Computed values

We ran PET-OMAD-S (machine-learned potential) on Mg2GeO4 (space group Fd-3m) and found that its volume is 10.1 Å³/atom. Experiment gives Mg2GeO4 (Fd-3m) a volume of 10.01 Å³/atom (diffraction).

When BaLaZn2Si2 (space group P-3m1, No. 164) (+2% biaxial strain in the (0001) plane) is calculated with DFT (PBEsol), the volume is 24.3 Å³/atom.

When ScInN2 (space group R3m, No. 160) (-0.75% uniaxial strain along [0001]) is calculated with DFT (PBEsol), the volume is 14.7 Å³/atom.

When Al2Ga2SbAs3 (space group Pmm2) (+0.75% biaxial strain in the (001) plane) is calculated with MACE-MPA-0+D3(BJ) (machine-learned potential), the volume is 24.3 Å³/atom.